ordered AlP0.5As0.5 [Pmc2_1], +1.5% uniaxial deformation along [100]
functional: mBEEF
volume: 21.7 Å³/atom

Pb3ZnSe4 [I-42m], fixed Hg3ZnSe4 cell
functional: r2SCAN
remark: doubtful: the gap is so narrow that the bands may be crossed or inverted
calculated smallest direct gap: 0.129 eV

ordered Ca4Sn0.5Ge0.5P [I4/mmm]
functional: PBEsol
density of states within about 0.4 eV of the Fermi level: 0.395 states/eV per atom
shear modulus (Hill average): 23.73 GPa
Young's modulus (Hill average): 59.66 GPa
highest zone-centre vibration of the computed cell: 222.4 cm⁻¹
energy of mixing from Ca4GeP and Ca4SnP in the P4/mmm structure: 3.046 meV/atom
Poisson's ratio (Hill average): 0.257

Pb2SnSTeSe [Imm2]
functional: HSE06
lowest optical phonon at the zone centre (negative if imaginary): -67.31 cm⁻¹

Mo2IrSi3 [P4/mmm], under biaxial strain of +2% in the (110) plane
functional: HSE06
lowest optical phonon at the zone centre (negative if imaginary): 36.19 cm⁻¹

VInO2 [R-3m]
functional: rMS-RPBEl
spin polarisation near the Fermi level: 80.86 %
largest spin moment on one atom: 1.691 μB

ordered Mg0.25Cd0.25Zn0.5Se [Amm2]
functional: HSE06
calculated smallest direct gap: 2.268 eV

ordered Mg0.5Cd0.25Hg0.25Te [P3m1], under biaxial strain of -2% in the (0001) plane
functional: HSE06
calculated band gap: 1.39 eV

BeCdSeTe [Pmm2], +1.5% strain along [001], no Poisson relaxation
functional: PBEsol
lowest optical phonon at the zone centre (negative if imaginary): 64.83 cm⁻¹

TiSn3S7Se [R3m]
functional: PBEsol
remark: without LO-TO splitting
highest zone-center phonon frequency: 327 cm-1

Co3NiRu4 [Im-3m]
functional: HSE06
density of states within about 0.2 eV of the Fermi level: 0.364 states/eV per atom
spin polarisation near the Fermi level: -61.04 %
largest spin moment on one atom: 2.364 μB

NbRh2 [Fd-3m]
functional: SG4
Poisson's ratio (Hill average): 0.308
longitudinal speed of sound in a polycrystal: 6.195 km/s
transverse speed of sound in a polycrystal: 3.263 km/s
elastic Debye temperature: 438.8 K

WMo2Pt [P4_2/mmc]
functional: EAM (force field)
volume: 16.2 Å³/atom

ordered Ba0.25Ca0.75O [Cmmm]
functional: r2SCAN
highest zone-centre vibration of the computed cell: 496.9 cm⁻¹

rhodium aluminide [R-3m]
functional: PET-OMAD-S (machine-learned potential)
shear modulus (Hill average): 99.10 GPa
Young's modulus (Hill average): 253.3 GPa
elastic constant C11: 299.4 GPa
elastic constant C12: 135.8 GPa
elastic constant C44: 112.7 GPa
Poisson's ratio (Hill average): 0.278

CsTaOBrCl3 [P1]
functional: PBEsol
shear modulus (Hill average): 7.22 GPa
Young's modulus (Hill average): 17.40 GPa
highest zone-centre vibration of the computed cell: 572.7 cm⁻¹
energy of mixing from CsTaOCl4 and CsTaOBr4 in the C2 structure: 2.104 meV/atom
Poisson's ratio (Hill average): 0.204
longitudinal speed of sound in a polycrystal: 2.128 km/s

Pb4CdSTe4 [R-3m], under biaxial strain of -0.8% in the (0001) plane
functional: HSE06
calculated band gap: 0.79 eV

YSc4InN6 [P-3m1]
functional: r2SCAN
elastic Debye temperature: 726.3 K

RbKNaTaSe4 [I-4]
functional: PBEsol
volume: 33.5 Å³/atom

MgLa2TiO6 [R-3]
functional: PBEsol
formation energy: -3.39 eV/atom

ScAlTa2O8 [Imm2]
functional: PBEsol
static dielectric constant: 42.3

ordered Zn0.75Cd0.25Se0.25S0.5Te0.25 [Cm]
functional: HSE06
highest zone-centre vibration of the computed cell: 294.6 cm⁻¹
energy of mixing from Zn4SeS2Te and Cd4SeS2Te in the Cm structure: -14.57 meV/atom

V2Tl [I4/mmm]
functional: rSCAN
density of states within about 0.2 eV of the Fermi level: 0.640 states/eV per atom
mean Fermi velocity: 3.841 10⁵ m/s

Hf2ZrS3Te3 [P3m1]
functional: HSE06
density of states within about 0.2 eV of the Fermi level: 0.169 states/eV per atom

MgCrO2 [P4/mmm]
functional: r²SCAN+rVV10
remark: not the ground state
net magnetic moment: 1.00 μB/atom

Y2PtNi [P4/mmm]
functional: MS-B86bl
density of states within about 0.2 eV of the Fermi level: 0.629 states/eV per atom

Ge2N2O [Cmc21]
functional: HSE06
lattice constant a: 9.355 Å
lattice constant b: 5.790 Å
lattice constant c: 5.132 Å
density: 4.523 g/cm³
mean distance to the nearest neighbour: 1.780 Å
experiment: a = 9.312, b = 5.755, c = 5.105 Å (diffraction, on the paper's own axes)

MnPd5P [P4/mmm]
functional: PET-OMat-S (machine-learned potential)
volume: 15.2 Å³/atom

MnCu5 [Cmmm]
functional: HSE06
formation energy: -0.01 eV/atom

Hf5Ag [P4/mmm]
functional: LDA
formation energy: -0.04 eV/atom

silicon(IV) selenide [Ibam], 2 GPa
functional: SevenNet-l3i5+D3(BJ) (machine-learned potential)
remark: without LO-TO splitting
highest zone-center phonon frequency: 507 cm-1
experiment: SiSe2 (bulk chain structure of edge-sharing tetrahedra, Ibam) at ambient pressure: highest zone-centre phonon 515 cm⁻¹ (Raman)

ordered TiS0.75Se0.75Te0.5 [P3m1]
functional: r²SCAN+rVV10
elastic constant C33: 38.14 GPa
elastic constant C44: 7.79 GPa
Poisson's ratio (Hill average): 0.259